Computed values

compound	symmetry	case	measured	theory	remark	result
NaLaMn₂O₆	P4/mmm, no. 123	uniaxial strain ε = -0.8% along [110]	-	PBEsol	not the ground state; doubtful	electronic density of states near the Fermi level (within about 0.2 eV) 0.169 states/eV per atom; spin polarization ratio near the Fermi energy 98.25 %
CoRuAl₂	P4/mmm, no. 123	uniaxial strain ε = -3% along [001]	-	WC	-	electronic density of states near the Fermi level (within about 0.2 eV) 0.609 states/eV per atom; average Fermi velocity 3.606 10⁵ m/s
HfN	P6₃/mmc, no. 194	-	-	r2SCAN	-	electronic density of states near the Fermi level (within about 0.2 eV) 0.235 states/eV per atom
fcc Rh	-	-	-	PW91	-	electronic density of states near the Fermi level (within about 0.2 eV) 1.267 states/eV per atom; average Fermi velocity 6.233 10⁵ m/s
CoMn	P-6m2, no. 187	-	-	PBE	-	electronic density of states near the Fermi level (within about 0.2 eV) 1.298 states/eV per atom; average Fermi velocity 3.159 10⁵ m/s
PbGe₂Si₂	R3m, no. 160	1 GPa	-	PBE	-	electronic density of states near the Fermi level (within about 0.2 eV) 0.089 states/eV per atom
PdCoSi4	R-3m	at 10 GPa	-	r2SCAN	-	electronic density of states near the Fermi level (within about 0.2 eV) 0.172 states/eV per atom
MgAlSi	P4/nmm	-	-	r2SCAN	-	electronic density of states near the Fermi level (within about 0.2 eV) 0.326 states/eV per atom
SnGe	I-4m2, no. 119	uniaxial strain ε = +2.4% along [110]	-	revPBE	-	electronic density of states near the Fermi level (within about 0.2 eV) 0.470 states/eV per atom; average Fermi velocity 12.03 10⁵ m/s
LaVSe2Te2	P-6m2	-	-	LDA	-	electronic density of states near the Fermi level (within about 0.2 eV) 0.590 states/eV per atom; spin polarization ratio near the Fermi energy 75.42 %; maximum atom-resolved spin moment 2.268 μB
CrVO₄	Cmmm, no. 65	-	CrVO4 (Cmcm): ordered moment 2.1 μB (powder, for Cr, 4.2 K, low-resolution neutron diffraction)	PBE	-	electronic density of states near the Fermi level (within about 0.2 eV) 0.335 states/eV per atom; spin polarization ratio near the Fermi energy 92.74 %; maximum atom-resolved spin moment 1.845 μB
zincblende GaBi	-	ε_biax = -3% in the (110) plane, all other strains zero	-	PBEsol+SOC	-	electronic density of states near the Fermi level (within about 0.2 eV) 0.122 states/eV per atom